Formula, Space group, System, expt., Method, Remark, Result
GaSe, P-6m2, "As substituting for Se (site 2 of 2), under -0.75% of biaxial strain in the (0001) plane, 1 in 16", undoped GaSe (P-6m2): band gap = 2.0 eV (300 K), PBE+D4, -, calculated maximum gap around the Fermi energy 0.642 eV; calculated energy gap between occupied and unoccupied states 0.000 eV
CHgSeSi, -, "neutral antisite silicon on the selenium sublattice in a sheet, under +1.5% of biaxial strain in its plane, 36-atom cell", -, DFT (PBE), doubtful, workfunction 4.30 eV